Relaxed structures from a DFT study of interstitial K in MoSe2 (P63/mmc)

They can include metastable forms and reference structures, such as a clean host or a free molecule. Learned potentials proposed many of the starting structures, and made any amorphous part.

A periodic cell (KMo18Se36, charge +1), relaxed in r2SCAN+rVV10:
55
Lattice="9.916 0 0 4.958 8.5875 0 0 0 13.0926" pbc="T T T"
Se 9.918 3.819 1.749
Se 8.262 6.687 1.749
Se 4.962 0.979 1.782
Se 3.325 3.815 1.782
Se 6.596 3.814 1.779
Se 11.571 6.686 1.751
Se 1.759 1.02 1.867
Se 8.163 1.016 1.868
Se 4.958 6.569 1.87
Mo 9.916 1.923 3.437
Mo 8.26 4.772 3.411
Mo 11.566 4.771 3.412
Mo 6.622 7.629 3.438
Mo 9.912 7.635 3.412
Mo 13.203 7.625 3.442
Mo 3.343 1.934 3.479
Mo 6.573 1.937 3.478
Mo 4.96 4.728 3.479
Se 4.961 0.934 5.117
Se 1.657 0.961 5.093
Se 8.264 0.961 5.095
Se 3.285 3.835 5.117
Se 6.635 3.834 5.118
Se 9.916 3.829 5.068
Se 4.961 6.683 5.095
Se 8.271 6.678 5.069
Se 11.556 6.675 5.071
Se 3.317 1.912 8.015
Se 6.602 1.909 8.017
Se 9.913 1.905 7.991
Se 4.957 4.758 8.018
Se 8.238 4.753 7.968
Se 11.588 4.753 7.969
Se 6.61 7.627 7.992
Se 13.216 7.627 7.993
Se 9.913 7.653 7.97
Mo 1.671 0.962 9.644
Mo 8.251 0.958 9.648
Mo 9.913 3.86 9.607
Mo 4.958 6.664 9.649
Mo 8.3 6.651 9.608
Mo 11.531 6.653 9.607
Mo 4.961 0.952 9.674
Mo 3.308 3.817 9.674
Mo 6.613 3.816 9.675
Se 9.916 2.019 11.216
Se 6.71 7.572 11.218
Se 13.115 7.567 11.219
Se 3.302 1.902 11.335
Se 6.611 1.901 11.337
Se 4.956 4.769 11.337
Se 8.277 4.774 11.308
Se 11.549 4.772 11.304
Se 9.912 7.608 11.304
K 9.915 0.001 13.089

A periodic cell (KMo38Se76, charge +1), relaxed in r2SCAN+rVV10:
115
Lattice="-11.5687 -8.5875 0 -13.2214 5.725 0 -6.6107 0 -13.0926" pbc="T T T"
Se -24.8 -4.753 -11.418
Se -21.496 -4.763 -11.397
Se -18.175 -4.783 -11.399
Se -14.85 -4.762 -11.403
Se -26.431 -1.885 -11.397
Se -23.134 -1.9 -11.426
Se -19.827 -1.916 -11.419
Se -16.521 -1.916 -11.433
Se -13.203 -1.888 -11.432
Se -9.893 -1.888 -11.398
Se -21.474 0.949 -11.398
Se -18.185 0.946 -11.402
Se -24.771 0.972 -11.418
Se -14.886 0.971 -11.432
Se -11.574 0.982 -11.403
Se -16.542 3.835 -11.397
Se -16.417 -7.565 -11.259
Se -8.365 1.025 -11.258
Se -19.828 3.7 -11.256
Mo -23.143 -3.799 -9.755
Mo -16.515 -3.811 -9.754
Mo -13.207 -3.79 -9.762
Mo -21.485 -0.96 -9.756
Mo -18.166 -0.964 -9.762
Mo -24.772 -0.942 -9.755
Mo -14.871 -0.945 -9.779
Mo -11.566 -0.936 -9.754
Mo -16.532 1.911 -9.752
Mo -13.238 1.918 -9.762
Mo -18.174 -6.652 -9.69
Mo -14.805 -6.631 -9.682
Mo -26.444 -3.803 -9.746
Mo -19.83 -3.815 -9.747
Mo -8.276 -0.955 -9.689
Mo -19.828 1.838 -9.68
Mo -23.127 1.919 -9.747
Mo -9.978 1.954 -9.681
Mo -18.161 4.769 -9.688
Se -11.562 -4.753 -8.101
Se -21.497 -4.718 -8.065
Se -18.168 -4.737 -8.074
Se -14.847 -4.712 -8.071
Se -26.391 -1.904 -8.066
Se -23.133 -1.9 -8.096
Se -19.821 -1.905 -8.103
Se -16.508 -1.902 -8.109
Se -13.222 -1.884 -8.11
Se -9.936 -1.906 -8.074
Se -21.51 0.922 -8.065
Se -18.146 0.916 -8.069
Se -14.878 0.952 -8.109
Se -11.619 0.96 -8.07
Se -16.505 3.808 -8.072
Se -13.224 3.823 -8.102
Se -16.494 -7.608 -8.041
Se -8.284 0.979 -8.041
Se -19.829 3.792 -8.04
Se -11.571 -6.654 -5.053
Se -23.117 -3.842 -5.052
Se -14.906 4.746 -5.051
Se -18.177 -6.686 -4.991
Se -14.896 -6.67 -5.02
Se -19.782 -3.822 -5.022
Se -16.522 -3.814 -4.983
Se -13.255 -3.778 -5.024
Se -9.891 -3.784 -5.028
Se -21.464 -0.957 -5.019
Se -18.179 -0.978 -4.983
Se -14.892 -0.961 -4.984
Se -11.579 -0.958 -4.99
Se -8.268 -0.963 -4.996
Se -5.01 -0.959 -5.026
Se -16.554 1.849 -5.022
Se -19.838 1.891 -4.991
Se -13.233 1.875 -5.019
Se -9.903 1.855 -5.028
Mo -13.24 -7.631 -3.405
Mo -21.423 -4.817 -3.412
Mo -11.572 -4.701 -3.413
Mo -23.125 -1.908 -3.404
Mo -16.595 3.769 -3.41
Mo -13.227 3.79 -3.403
Mo -18.163 -4.78 -3.331
Mo -14.869 -4.774 -3.34
Mo -8.274 -4.781 -3.346
Mo -19.835 -1.927 -3.339
Mo -16.53 -1.917 -3.314
Mo -13.234 -1.899 -3.331
Mo -9.915 -1.902 -3.336
Mo -6.628 -1.921 -3.337
Mo -18.194 0.928 -3.331
Mo -14.886 0.949 -3.339
Mo -8.258 0.936 -3.338
Mo -4.956 0.941 -3.347
Mo -11.571 0.953 -3.346
Se -11.573 -6.562 -1.837
Se -23.037 -3.888 -1.835
Se -14.983 4.702 -1.833
Se -14.859 -6.697 -1.696
Se -19.827 -3.844 -1.69
Se -16.514 -3.833 -1.661
Se -13.216 -3.808 -1.691
Se -9.927 -3.811 -1.695
Se -6.629 -3.834 -1.675
Se -21.508 -0.975 -1.695
Se -18.197 -0.974 -1.661
Se -8.267 -0.963 -1.667
Se -4.97 -0.977 -1.695
Se -14.88 -0.946 -1.66
Se -11.573 -0.946 -1.674
Se -16.551 1.899 -1.689
Se -13.226 1.921 -1.694
Se -9.905 1.9 -1.695
Se -6.6 1.89 -1.675
K 0 0.001 0

A periodic cell (KMo18Se36, charge +1), relaxed in HSE06:
55
Lattice="9.916 0 0 4.958 8.5875 0 0 0 13.0926" pbc="T T T"
Se 4.962 0.98 1.813
Se 3.326 3.814 1.812
Se 6.595 3.812 1.809
Se 9.917 3.818 1.778
Se 8.262 6.686 1.778
Se 11.57 6.685 1.78
Se 1.754 1.017 1.885
Se 8.167 1.012 1.886
Se 4.957 6.573 1.887
Mo 9.914 1.922 3.439
Mo 8.259 4.771 3.417
Mo 11.564 4.769 3.418
Mo 6.62 7.628 3.439
Mo 9.911 7.634 3.418
Mo 13.201 7.625 3.444
Mo 3.339 1.932 3.483
Mo 6.575 1.935 3.483
Mo 4.96 4.731 3.484
Se 9.916 3.828 5.05
Se 4.961 0.933 5.098
Se 1.656 0.96 5.074
Se 8.264 0.96 5.075
Se 3.285 3.835 5.098
Se 6.635 3.834 5.1
Se 4.96 6.683 5.075
Se 8.271 6.678 5.051
Se 11.555 6.675 5.053
Se 3.318 1.912 8.033
Se 6.603 1.909 8.036
Se 9.913 1.904 8.011
Se 4.958 4.759 8.036
Se 8.238 4.753 7.986
Se 11.589 4.752 7.988
Se 6.609 7.628 8.011
Se 13.217 7.627 8.013
Se 9.913 7.654 7.989
Mo 1.673 0.963 9.642
Mo 8.253 0.959 9.647
Mo 9.914 3.857 9.602
Mo 4.96 6.666 9.648
Mo 8.298 6.653 9.603
Mo 11.534 6.655 9.603
Mo 4.963 0.953 9.668
Mo 3.309 3.818 9.668
Mo 6.614 3.817 9.669
Se 9.917 2.014 11.199
Se 6.707 7.575 11.201
Se 13.119 7.57 11.201
Se 3.304 1.903 11.306
Se 6.612 1.901 11.308
Se 4.956 4.769 11.308
Se 8.279 4.775 11.277
Se 11.548 4.773 11.274
Se 9.912 7.607 11.273
K -0.001 0 13.089

A periodic cell (KMo18Se36, net moment 1 μB), relaxed in HSE06:
55
Lattice="9.916 0 0 4.958 8.5875 0 0 0 13.0926" pbc="T T T"
Se 4.961 0.979 1.824
Se 3.322 3.815 1.814
Se 6.601 3.814 1.805
Se 9.917 3.82 1.785
Se 8.257 6.683 1.785
Se 11.569 6.682 1.788
Se 1.756 1.014 1.897
Se 8.166 1.013 1.894
Se 4.955 6.569 1.899
Mo 9.915 1.93 3.449
Mo 8.258 4.771 3.426
Mo 11.566 4.77 3.428
Mo 6.619 7.623 3.45
Mo 9.905 7.625 3.428
Mo 3.341 1.947 3.492
Mo 6.578 1.953 3.49
Mo 4.966 4.714 3.49
Mo 13.195 7.624 3.453
Se 4.962 0.932 5.108
Se 1.659 0.959 5.084
Se 8.262 0.963 5.087
Se 3.284 3.838 5.115
Se 6.641 3.837 5.118
Se 9.916 3.83 5.064
Se 4.959 6.675 5.085
Se 8.267 6.676 5.065
Se 11.557 6.675 5.066
Se 3.317 1.912 8.02
Se 6.606 1.911 8.021
Se 9.914 1.912 8.001
Se 11.59 4.749 7.971
Se 4.957 4.757 8.022
Se 8.232 4.751 7.968
Se 6.611 7.624 7.999
Se 13.215 7.628 8.002
Se 9.911 7.655 7.979
Mo 1.679 0.963 9.633
Mo 8.255 0.965 9.636
Mo 9.907 3.873 9.596
Mo 8.295 6.634 9.596
Mo 11.532 6.641 9.594
Mo 4.959 6.657 9.637
Mo 4.969 0.963 9.659
Mo 3.307 3.818 9.658
Mo 6.615 3.817 9.66
Se 9.919 2.019 11.187
Se 6.707 7.574 11.192
Se 13.118 7.573 11.189
Se 3.304 1.905 11.298
Se 6.616 1.905 11.301
Se 4.957 4.767 11.301
Se 8.273 4.773 11.281
Se 11.552 4.772 11.272
Se 9.912 7.609 11.262
K -0.001 0 13.089

A periodic cell (KMo18Se36, charge +1), relaxed in DD-RSH-CAM:
55
Lattice="9.916 0 0 4.958 8.5875 0 0 0 13.0926" pbc="T T T"
Se 4.962 0.98 1.811
Se 3.326 3.815 1.81
Se 6.595 3.813 1.807
Se 9.917 3.819 1.777
Se 8.262 6.686 1.777
Se 11.57 6.685 1.779
Se 1.756 1.018 1.885
Se 8.166 1.013 1.886
Se 4.957 6.572 1.888
Mo 9.914 1.922 3.438
Mo 8.259 4.771 3.416
Mo 11.564 4.769 3.417
Mo 6.62 7.628 3.439
Mo 9.91 7.634 3.417
Mo 13.201 7.624 3.444
Mo 3.34 1.932 3.483
Mo 6.574 1.935 3.483
Mo 4.96 4.73 3.483
Se 9.916 3.828 5.05
Se 4.961 0.933 5.098
Se 1.657 0.961 5.074
Se 8.264 0.96 5.075
Se 3.285 3.836 5.099
Se 6.636 3.835 5.101
Se 4.96 6.683 5.076
Se 8.271 6.678 5.051
Se 11.555 6.675 5.053
Se 3.318 1.912 8.033
Se 6.603 1.909 8.035
Se 9.913 1.904 8.01
Se 4.958 4.759 8.036
Se 8.237 4.753 7.986
Se 11.589 4.752 7.987
Se 6.609 7.628 8.011
Se 13.217 7.627 8.012
Se 9.913 7.654 7.988
Mo 1.673 0.963 9.642
Mo 8.253 0.959 9.647
Mo 9.914 3.858 9.602
Mo 4.96 6.666 9.648
Mo 8.299 6.652 9.603
Mo 11.534 6.655 9.603
Mo 4.963 0.953 9.669
Mo 3.309 3.818 9.669
Mo 6.614 3.817 9.67
Se 9.917 2.016 11.198
Se 6.708 7.574 11.2
Se 13.118 7.569 11.201
Se 3.303 1.903 11.307
Se 6.612 1.901 11.309
Se 4.956 4.769 11.309
Se 8.279 4.775 11.279
Se 11.548 4.773 11.275
Se 9.912 7.607 11.275
K -0.001 0 13.089

A periodic cell (KMo18Se36, net moment 1 μB), relaxed in DD-RSH-CAM:
55
Lattice="9.916 0 0 4.958 8.5875 0 0 0 13.0926" pbc="T T T"
Se 4.961 0.979 1.822
Se 3.322 3.816 1.812
Se 6.601 3.814 1.803
Se 9.917 3.82 1.783
Se 8.257 6.683 1.784
Se 11.569 6.682 1.787
Se 1.757 1.015 1.897
Se 8.166 1.014 1.895
Se 4.955 6.568 1.899
Mo 9.915 1.931 3.449
Mo 8.258 4.771 3.425
Mo 11.566 4.769 3.427
Mo 6.619 7.622 3.449
Mo 9.905 7.625 3.426
Mo 3.341 1.947 3.492
Mo 6.577 1.953 3.49
Mo 4.966 4.713 3.489
Mo 13.194 7.624 3.453
Se 4.963 0.932 5.108
Se 1.659 0.959 5.084
Se 8.263 0.964 5.087
Se 3.284 3.838 5.115
Se 6.641 3.837 5.119
Se 9.917 3.83 5.064
Se 4.96 6.675 5.085
Se 8.268 6.676 5.065
Se 11.557 6.675 5.066
Se 3.317 1.912 8.02
Se 6.606 1.911 8.021
Se 9.914 1.912 8.001
Se 11.59 4.749 7.971
Se 4.957 4.757 8.022
Se 8.232 4.751 7.968
Se 6.611 7.624 7.999
Se 13.215 7.628 8.002
Se 9.911 7.655 7.978
Mo 1.679 0.963 9.633
Mo 8.254 0.965 9.637
Mo 9.907 3.874 9.596
Mo 8.296 6.635 9.596
Mo 11.532 6.641 9.594
Mo 4.959 6.657 9.638
Mo 4.969 0.963 9.66
Mo 3.307 3.818 9.659
Mo 6.615 3.817 9.661
Se 9.919 2.02 11.187
Se 6.708 7.573 11.192
Se 13.117 7.572 11.189
Se 3.304 1.905 11.3
Se 6.616 1.905 11.302
Se 4.957 4.767 11.303
Se 8.273 4.773 11.283
Se 11.552 4.772 11.274
Se 9.912 7.609 11.264
K -0.001 0 13.089
